Simulation summary

Hf4GaPb2N2 (space group P-6m2) | r²SCAN | volume 19.1 Å³ per atom
Rb₃Au (space group Cmcm) | r²SCAN+rVV10 | formation energy -0.11 eV per atom
Sn(SO₄)F₂ (space group P2₁/c) | r²SCAN+rVV10 | formation energy -1.84 eV per atom
Ni₃InN (space group Pm3̄m) | r²SCAN+rVV10 | volume 11.2 Å³ per atom
SnV₂O₆ (space group P3̄1m) | r²SCAN | density 5.62 g/cm³ | energy above competing phases 52 meV/atom | cohesive energy 5.62 eV/atom | states at Fermi level 0.05 per eV per atom
(010) MoAlSi surface (space group C2) | r²SCAN | surface energy 2.16 J/m²
TiNbTe₄ (space group Cmcm) | r²SCAN+D4 | magnetic moment 0.00 μB per atom
Mn₂AlSiAs₄ (space group I4̄) | the study of a magnetic slab (r²SCAN) | rise of the most magnetic element's moment at the face -0.13 μB
TlLaO₃ (space group P6₃cm), element: O, temperature: 1200, vacancies: 2 | PET-MAD corrected by r²SCAN, by classical dynamics | log10 of O's tracer diffusion coefficient (or its upper limit) at 1200 K with 2% of its sites empty, in dynamics under a potential corrected by DFT -6.75 cm²/s | log ionic conductivity of O (or its upper limit) at 1200 K with 2% of its sites empty -1.24 log₁₀ of S/cm
Tm₂O₃ (thulium oxide) (space group Ia3̄) | r²SCAN (remark: 4f moments left out) | magnetic moment 0.00 μB per atom
TaMo₂C₃ (space group P6₃/mmc) | a learned potential, quasi-harmonic to first order, on a structure that the potential relaxed and DFT didn't | mean linear thermal expansion at 300 K by a learned potential 4.7 10⁻⁶/K | mean linear thermal expansion from 300 to 1000 K by a learned potential 5.8 10⁻⁶/K | mean Grüneisen parameter at 300 K by a learned potential 1.72 | thermal pressure coefficient at 300 K by a learned potential 4.83 MPa/K | thermal expansion along a at 300 K by a learned potential 4.4 10⁻⁶/K | thermal expansion along b at 300 K by a learned potential 4.4 10⁻⁶/K
Cs2C14As3 (space group P-1) | r²SCAN+rVV10 | formation energy -0.11 eV per atom
(010) Cs₃Sc₇Zr₃S₁₅ surface (space group Cm) | r²SCAN | ionization energy 3.84 eV
NaSrP (space group P6̄2m) | r²SCAN+rVV10 | formation energy -1.00 eV per atom
GeSi₅C₆ (space group P31m), B_C center | the study of a defect (r²SCAN+rVV10, against HSE06's band edges, with one trapped carrier's self-interaction removed) | defect's formation energy in mid-gap, under the growth that favours it 1.50 eV
NiB (space group Cmcm) | r²SCAN | magnetic moment 0.00 μB per atom
zinc-blende InAs (space group F-43m), (110) surface | HSE06, as a correction to r²SCAN+rVV10 | ionisation energy by HSE06 at the most stable face 5.17 eV | electron affinity by HSE06 4.57 eV; vs experimental value: ionisation energy = 5.42 eV ((110) face), electron affinity = 4.9 eV (single crystal, (110) face, photoelectric threshold minus gap)
LiTeOF₅ (lithium teflate) (space group P1) | derived from HSE06, and from the study of self-trapping (r²SCAN, with the carrier's self-interaction removed), with any spin-orbit correction | computed band gap, with any spin-orbit shift, less the depth of the self-trapped hole's level 1.67 eV
BiS₂ (bismuth disulfide) (space group P2₁/m) | r²SCAN+rVV10 | density 6.13 g/cm³ | energy above competing phases 37 meV/atom | cohesive energy 3.24 eV/atom
La5NSe4 (space group C2/m), (11-1) surface | r²SCAN | surface energy 0.63 J/m²
Sc₂GeSe₄ (space group Fd3̄m) | r²SCAN+rVV10 | bulk modulus 57 GPa
LiCd₂GaTe₄ (space group I4̄) | HSE06 | volume 32.4 Å³ per atom
CuAl5O9 (space group P321) | r²SCAN | formation energy -2.83 eV per atom
(010) Nb₆AuBi surface (space group Cmcm) | r²SCAN | adsorption energy of whole H2O in r2SCAN -0.19 eV
(101̄0) HfMoC₂ surface (space group P6₃/mmc) | r²SCAN | work function 3.65 eV
Mn₂TaN₃ (space group Cmc2₁) | r²SCAN | volume 13.0 Å³ per atom
ZnBe3Se3S (space group Pmn21) | r²SCAN+rVV10 | bulk modulus 81 GPa
HfSeS (space group P3m1) | r²SCAN | magnetic moment 0.00 μB per atom
TaIr7 (space group P4/mmm), no spin | r²SCAN | density 21.79 g/cm³ | cohesive energy 7.54 eV/atom | states at Fermi level 0.797 per eV per atom
GaSiTe (space group P3̄m1) | HSE06 | computed least direct gap 1.39 eV | computed band gap with spin-orbit coupling 1.02 eV
Li₈Zr₄AsN₇ (space group P3m1) | r²SCAN | volume 11.3 Å³ per atom
Er2RhSi3 (space group P63/mmc) | r²SCAN (remark: 4f moments left out) | magnetic moment 0.00 μB per atom